Within PBEsol, LiBiO2 (space group R-3m) is found to have an elastic stiffness constant C44 of 21.28 GPa. Within rev-vdW-DF2, AlBN2 (space group P3m1) is found to have a formation energy from the elements of -0.72 eV atom⁻¹. Cu6Au (space group R-3m, No. 166) (under uniaxial strain of -1.5% in the [0001] direction) was studied in LDA, where its density of states within about 0.2 eV of the Fermi energy equals 0.297 states/eV per atom. Within HSE06@PBE, AlB5P6 (space group Cm, No. 8) is found to have a computed energy band gap of 1.74 eV. Ti3Bi4O12 (space group C2/m, No. 12) was studied in r2SCAN (remark: doubtful: it includes the strain energy of another functional's geometry), where its structural energy difference relative to the I4/mmm form equals -24.70 meV per atom. BiLi2PO6 (space group R3, No. 146) was studied in MACE-MPA-0 (machine-learned potential), where its G_Hill equals 25.61 GPa, its E_VRH equals 67.33 GPa, its elastic stiffness constant C11 equals 214.2 GPa, its elastic stiffness constant C12 equals 93.01 GPa, its elastic stiffness constant C13 equals -2.61 GPa and its elastic stiffness constant C33 equals 68.67 GPa. ZnCdTe2 (space group Pmm2, No. 25) (+1.5% biaxial strain in (001), no Poisson relaxation) was studied in bond-order (force field), where its elastic strain energy equals 4.199 meV per atom and its average of the two in-plane principal stresses (tension taken as positive) equals 1.421 GPa. When PtFe (P4/mmm) is measured, the ordered moment is 2.8 μB (for Fe). PtFe (space group Pm-3m, No. 221) was studied in rSCAN (remark: not the ground state), where its density of states within about 0.2 eV of the Fermi energy equals 1.099 states/eV per atom, its Fermi-surface average of vF equals 3.583 10⁵ m/s, its DOS spin polarization near EF equals -74.12 % and its max. atomic spin moment ms equals 3.236 Bohr magnetons.